Task: estimate the r2SCAN+rVV10 result for rhombohedral Bi₄CuSnIr₇Se₁₁ (R3).
Answer: atomic volume 20.0 Å3/atom

Q: What does r²SCAN give for tetragonal Ba₂CuO₄ (I4/mmm)?
A: The atomic volume is 14.9 Å3/atom.

Q: What does r²SCAN give for cubic Sc₄As₃Se (Pm3̄m)?
A: The atomic volume is 20.4 Å3/atom.

Task: estimate the r2SCAN+rVV10 result for triclinic LiCu₄B₁₀C₁₀N₁₀I₅ (P1).
Answer: atomic volume 14.0 Å3/atom

Q: What does HSE06+D3 give for rhombohedral NaBiTeSe (R3m)?
A: The atomic volume is 27.5 Å3/atom.

Q: What does GGA-PBEsol give for Ba5Pd4S2 (Immm)?
A: The atomic volume is 29.2 Å3/atom.

Task: estimate the r²SCAN result for tetragonal TlInSe2 (I4/mcm).
Answer: atomic volume 28.9 Å3/atom
Measurements on it find a volume of 27.90 Å³/atom (diffraction).

Q: What does r²SCAN give for B20 cobalt monogermanide?
A: The atomic volume is 12.1 Å3/atom.

Q: What does r2SCAN+U give for monoclinic NaYVWO₆ (P2₁)?
A: The atomic volume is 11.4 Å3/atom.

Task: estimate the r2SCAN+U result for Cs2HfMo3O12 (R32).
Answer: atomic volume 16.0 Å3/atom
When Cs2HfMo3O12 (Cc) is measured, the volume is 19.41 Å³/atom (diffraction).

Q: What does r²SCAN give for orthorhombic In₂Ga₃O₆N (Pmma)?
A: The atomic volume is 11.6 Å3/atom.

Q: What does r2SCAN+U give for trigonal Ni₃GeO₅ (P3̄1m)?
A: The atomic volume is 12.6 Å3/atom.

Q: What does r²SCAN give for cubic ZrTiFe₄ (F4̄3m)?
A: The atomic volume is 14.1 Å3/atom.

Q: What does r²SCAN give for tetragonal In₂Si₂O₇ (indium disilicate) (P4₁2₁2)?
A: The atomic volume is 11.2 Å3/atom.
When In2Si2O7 (C2/m) is measured, the volume is 11.89 Å³/atom (300 K, diffraction).

Q: What does r2SCAN+rVV10 give for tetragonal HfGeTe (P4/nmm)?
A: The atomic volume is 21.1 Å3/atom.
As measured, it has a volume of 21.22 Å³/atom (diffraction).

Q: What does r2SCAN+rVV10 give for orthorhombic ScOBr (scandium oxybromide) (Pnma)?
A: The atomic volume is 21.4 Å3/atom.
When ScOBr (Pmmn) is measured, the volume is 20.36 Å³/atom (293 K, diffraction).

Q: What does r²SCAN give for trigonal GaAl₄N₅ (P3m1)?
A: The atomic volume is 10.6 Å3/atom.

Q: What does r²SCAN give for monoclinic K₂CoPt₂S₄ (C2/m)?
A: The atomic volume is 23.3 Å3/atom.

Task: estimate the r²SCAN result for tetragonal Be₂GeO₄ (I4̄2d).
Answer: atomic volume 8.7 Å3/atom

Task: estimate the r²SCAN result for orthorhombic Ba₂Ir₂Ge (Immm).
Answer: atomic volume 24.9 Å3/atom

Q: What does r²SCAN give for tetragonal Sr₂Rh (I4/mcm)?
A: The atomic volume is 31.0 Å3/atom.

Q: What does GGA-PBEsol give for Mg6Rh3Sn (P4/mmm)?
A: The atomic volume is 17.4 Å3/atom.

Task: estimate the r²SCAN result for hexagonal WH₂ (P6₃mc).
Answer: atomic volume 7.0 Å3/atom

Task: estimate the r²SCAN result for palmierite-type barium phosphate.
Answer: atomic volume 14.7 Å3/atom
Experimentally, Ba3(PO4)2 (R-3m) has a volume of 14.54 Å³/atom (diffraction).

Q: What does HSE give for monoclinic TiSn₅O₁₂ (Pc)?
A: The atomic volume is 11.8 Å3/atom.

Task: estimate the r²SCAN result for eta-carbide-type Ti₃Cu₃O.
Answer: atomic volume 12.4 Å3/atom
Experimentally, it has a volume of 12.68 Å³/atom (diffraction).

Task: estimate the r2SCAN+rVV10 result for monoclinic Cd₂SiTe₂Se₂ (C2).
Answer: atomic volume 29.1 Å3/atom

Task: estimate the GGA-PBEsol result for MoRe2B (Cmcm).
Answer: atomic volume 12.4 Å3/atom

Task: estimate the r2SCAN+U result for rhombohedral ZnNiO₃ (R3̄).
Answer: atomic volume 9.4 Å3/atom

Q: What does PBE0 give for monoclinic RbTlEr₄Ta₂W₄O₂₄ (C2)?
A: The atomic volume is 13.6 Å3/atom.

Q: What does r²SCAN give for orthorhombic KLi₂As (Pmmn)?
A: The atomic volume is 23.3 Å3/atom.

Task: estimate the r²SCAN result for orthorhombic Ba₃SrSi₄ (Pmm2).
Answer: atomic volume 30.7 Å3/atom